First-principles data

DFT-HSE06 gives a neutral vacant Ge site (VGe) (next to 3 Hf and 6 Mo) in trigonal HfMoGe (space group P31m) (27-atom cell, from the pure elements) (remark: doubtful: it includes the strain energy of another functional's geometry) a ΔEf of 3.1 eV.
r2SCAN+D3(BJ) gives a neutral vacant La site (VLa) in rhombohedral Ca2LaN2 (space group R-3m) (35-atom cell) a mean outward relaxation of the nearest neighbours around the defect of 0.318 Å and a largest displacement magnitude among host-lattice atoms of 0.321 Å.
DFT-PBEsol gives a neutral interstitial C atom (C_i) in tetragonal Ti2FeCoSb2 (space group I-42d) (24-atom cell) a N(E) within ~0.4 eV of EF of 0.395 states/eV per atom, a M_tot per cell of 0.000 Bohr magnetons and a max. atomic spin moment ms of 0.000 Bohr magnetons.
DFT-r2SCAN gives tetragonal Co3Zn (space group P4/mmm) a N(E) within ~0.4 eV of EF of 0.598 states/eV per atom, a DOS spin polarization near EF of -55.85 % and a max. atomic spin moment ms of 1.929 Bohr magnetons.
DFT-r2SCAN gives a neutral Y vacancy (site 2 of 2) in SrY2Te4 (space group P2/m) (28-atom cell) (remark: doubtful: the moment doesn't fit the electron count, so bands are partly filled on this k-mesh) a M_tot per cell of 1.779 Bohr magnetons and a max. atomic spin moment ms of 0.199 Bohr magnetons.
DFT-r2SCAN gives the trigonal Ru3CuAl2 (10-10) surface (space group P-3m1) (14.5 Å film) an electron work function of 4.7 eV.
DFT-r2SCAN gives a (001) slab of tetragonal manganese disilicide (MnSi2) (space group I4/mmm) (7.3 Å film) a N(E) within ~0.2 eV of EF of 0.360 states/eV per atom, a DOS spin polarization near EF of -38.67 % and a max. atomic spin moment ms of 2.419 Bohr magnetons.
SevenNet-0 (machine-learned potential) gives the (110) surface of ZrPdNiSn (space group F-43m) (6.8 Å film) a γ_surf of 0.9 J/m2.
r2SCAN+rVV10 predicts that a neutral interstitial O atom (O_i) in trigonal Cd2HgZn3Se6 (space group P3m1) (36-atom cell, from the pure elements) (remark: doubtful: it includes the strain energy of another functional's geometry) has a ΔEf of -0.3 eV.
r2SCAN+rVV10 gives Ca3RuO6 (space group R-3) a max. atomic spin moment ms of 1.306 Bohr magnetons.
HISS+SOC gives the orthorhombic CuBiSF2 (110) surface (space group Cmcm) (3.7 Å film) a theoretical bandgap of 3.8 eV.
DFT-HSE06 predicts that a (010) slab of bowieite (rhodium(III) sulfide) (6.0 Å film) has an E_vac − E_CBM of 5.4 eV.
HISS+SOC predicts that the (010) surface of K2PdS2 (space group Cmc21) (11.5 Å film) has a theoretical bandgap of 1.8 eV.
DFT-HSE06 predicts that the monoclinic Mg4Co (001) surface (space group C2/c) (7.8 Å film) (remark: doubtful) has an electron work function of 3.5 eV.
rMGGAC predicts that As incorporated on the P sublattice (AsP) in tetragonal Hf4FeP (space group P4/mcc) (1 in 4) has a N(E) within ~0.4 eV of EF of 0.808 states/eV per atom.
r2SCAN+SOC predicts that orthorhombic La2AgSi3 (space group Fmmm) has a N(E) within ~0.4 eV of EF of 0.385 states/eV per atom.
DFT (LDA) gives orthorhombic Fe5Si3 (space group Cmmm) a cell volume per atom of 10 Å³/atom. In the lab, Fe5Si3 (P63/mcm) shows a volume of 11.58 Å³/atom (diffraction).
DFT-PBEsol gives Nb incorporated on the Au sublattice (NbAu) (next to 10 Au and 2 Sn) in ζ′-Au5Sn (1 in 20) a N(E) within ~0.4 eV of EF of 0.377 states/eV per atom.
DFT-r2SCAN predicts that a neutral Pd vacancy in Sr2Pd4Zn5 (space group Fmmm) (33-atom cell, from the pure elements) has a ΔEf of 1.7 eV.
DFT-r2SCAN predicts that La incorporated on the Ti sublattice (LaTi) in gamma-titanium aluminide (1 in 16) has a N(E) within ~0.4 eV of EF of 0.823 states/eV per atom.
DFT-HSE06 gives the hexagonal Y2PdAs2 (10-10) surface (space group P63mc) (11.0 Å film) a theoretical bandgap of 0.0 eV.
r2SCAN+SOC predicts that Hf substituting for Ni (14-fold site) in Ti3Ni4 (space group R-3) (1 in 16) has a N(E) within ~0.4 eV of EF of 0.976 states/eV per atom.
DFT-r2SCAN predicts that Pd incorporated on the Ge sublattice (Pd_Ge) in A15-type V3Ge (1 in 8) has a ΔE_sub of 0.9 eV.
DFT-r2SCAN predicts that a neutral vacant Cl site (VCl) in PbFCl-type yttrium oxychloride (24-atom cell) has a theoretical width of the largest electronic gap close to EF of 3.564 eV and a theoretical occupied-unoccupied gap of 0.564 eV.